Computed values

[r2SCAN] monoclinic GeTiO4 (P2_1, monoclinic), using the GeSiO4 cell parameters: calculated band gap = 4.46 eV
[B3LYP] B4NP3 (Pmm2): calculated band gap = 2.37 eV
[PBEsol] monoclinic Li4MgGeO4 (C2/m, monoclinic), P = 2.5 GPa: calculated band gap = 0.50 eV
[WC] beta-quartz SiO2, +1% biaxial strain parallel to (0001): calculated band gap = 5.84 eV; vs measured: unstrained SiO2 (phase not stated): band gap 9.0 eV (300 K)
[GLLB-SC] monoclinic Nb2O5 (P2/m, monoclinic), -2% uniaxial strain parallel to [010]: calculated band gap = 4.04 eV; vs measured: unstrained Nb2O5 (monoclinic, P2/m): band gap 3.1 eV (powder, diffuse reflectance spectroscopy)
[rev-vdW-DF2] rhombohedral TlSbPF (R3m, rhombohedral), +1.5% strain along [1-100], no Poisson relaxation: calculated band gap = 0.00 eV
[PBE] dolomite-type MgB2SnO6: calculated band gap = 3.60 eV
[HSE06@PBE] monoclinic Ge2SiN4 (Pm, monoclinic): calculated band gap = 4.68 eV
[r2SCAN] orthorhombic HfGeTi2O8 (Pmm2, orthorhombic): calculated band gap = 2.77 eV
[HSE06@PBE] monoclinic In4Al2P5Sb (Pm, monoclinic): calculated band gap = 0.98 eV
[SCAN] LiAsF6 (R-3), +0.8% biaxial strain in the (0001) plane: calculated band gap = 6.41 eV
[HSE06@PBE] orthorhombic ZnSiN2 (Pna2_1, orthorhombic): calculated band gap = 4.90 eV